Q: What does DFT (PBE) give for Rb2NiF6 (rubidium hexafluoronickelate(IV)) (Fm-3m, no. 225)?
A: The lattice parameter along the a axis is 8.624 angstrom, the density ρ is 3.559 g/cm^3 and the average nearest-neighbor distance ⟨d_NN⟩ is 2.092 angstrom.
In experiments on it, a = 8.462 Å (diffraction).